Computed values

DD-r2SCANH run on orthorhombic PbBr2, external pressure of 6 GPa finished: computed band gap = 4.28 eV; vs experimental value: PbBr2 (Pnma) at ambient pressure: band gap 4.1 eV (8 K, two-photon excitation spectroscopy)
GGA-PBEsol run on Nb2Co3Rh3 (space group Fmmm, no. 69) finished: longitudinal speed of sound in a polycrystal = 6.641 km/s, transverse speed of sound in a polycrystal = 3.772 km/s, elastic Debye temperature = 531.3 K
GGA-PBEsol run on Hf2MoCu (space group P4/mmm, no. 123), using the Hf2MoPt cell parameters finished: resistivity from phonons at 300 K (in the basal plane) = 26.99 μΩ cm, resistivity from phonons at 300 K (along c) = 25.80 μΩ cm, electron-phonon coupling constant λ = 0.600, electrons' mean free path at 300 K = 3.850 nm
HSE run on CaZn2GaAl (space group Imm2, no. 44) finished: computed band gap = 0.00 eV
LDA run on InAlSe2 (space group Pnma, no. 62) finished: electron effective mass = 0.25 electron masses
HSEsol run on AgSn2 (space group Fm-3m, no. 225), (111)-plane biaxial strain: +1.6%, cell clamped out of plane finished: lowest optical phonon at the zone centre (negative if imaginary) = 82.17 cm⁻¹
r²SCAN run on Na2LaBiS4 (space group P2/m, no. 10), +1.5% axial strain in the [100] direction finished: longest distance from La to its first shell of neighbours = 2.900 Å, mean transverse strain = -0.299 %
SevenNet-l3i5 (machine-learned potential) run on Zr5TiSn2 (space group I4/mmm) finished: shear modulus (Hill average) = 28.00 GPa, Young's modulus (Hill average) = 77.27 GPa, highest zone-centre vibration of the computed cell = 158.4 cm⁻¹, energy of mixing from Ti3Sn and Zr3Sn in the Pm-3m structure = 14.96 meV/atom, Poisson's ratio (Hill average) = 0.380, longitudinal speed of sound in a polycrystal = 4.524 km/s
r²SCAN run on Heusler MnNi2Sb finished: computed band gap = 0.00 eV
r2SCAN+D3(BJ)-ATM run on B11 TiCu, biaxial ε_∥ = -2.4%, (100) plane finished: density of states within about 0.2 eV of the Fermi level = 0.559 states/eV per atom, mean Fermi velocity = 3.978 10⁵ m/s, energy relative to the unstrained cell = 10.21 meV/atom, mean in-plane stress, positive in tension = -4.920 GPa
PET-OMAD-S (machine-learned potential) run on Cd2Hg2ZnSe5 (space group Cm, no. 8), biaxial ε_∥ = -0.75%, (001) plane finished: lowest optical phonon at the zone centre (negative if imaginary) = 20.29 cm⁻¹
HSE run on Sr4SiGeO8 (space group F222, no. 22), [100]–[001] shear strain: +2.25% finished: computed smallest direct gap = 5.482 eV, energy relative to the unstrained cell = 0.780 meV/atom, shear stress = 0.711 GPa